Simulation summary

AlGa2In2N5 (space group Imm2, #44), +2% biaxial strain in the (001) plane, other dimensions held; MACE-MPA-0 (machine-learned potential); energy relative to the unstrained cell: 9.495 meV/atom; mean in-plane stress, positive in tension: 5.539 GPa
rock-salt MgO; DFT-PBE; energy relative to the wurtzite structure: -72.02 meV/atom
B1 NbC; DFT-PBEsol; volume: 11.0 Å³ per atom [experimental value: volume = 11.16 Å³/atom (diffraction)]
HfSiO4 (space group F-43m, #216); DFT-PBE; energy of formation: -3.09 eV per atom [experimental value: HfSiO4 (hafnon (zircon structure), I41/amd): formation enthalpy = -2050.6 kJ/mol, or -3.5422 eV/atom (298 K, drop solution calorimetry)]
YScAuGa (space group P-43m), -1.6% biaxial strain in the (001) plane; DFT-PBEsol; density: 8.189 g/cm³; mean distance to the nearest neighbour: 2.946 Å; shortest distance from Au to its first shell of neighbours: 2.935 Å; longest distance from Au to its first shell of neighbours: 3.021 Å; strain normal to the (001) plane: 2.342 %
Ga3InSe3S (space group P3m1, #156); PBE+D3(BJ); elastic constant C13: 11.69 GPa; elastic constant C33: 35.35 GPa; elastic constant C44: 10.66 GPa
TaNbO5 (space group Cm); PBE0@PBE; calculated band gap: 4.75 eV
Al4GaPAs4 (space group R3m, #160), -2% biaxial strain in the (0001) plane; PET-OMat-S+D3(BJ) (machine-learned potential); volume: 21.6 Å³ per atom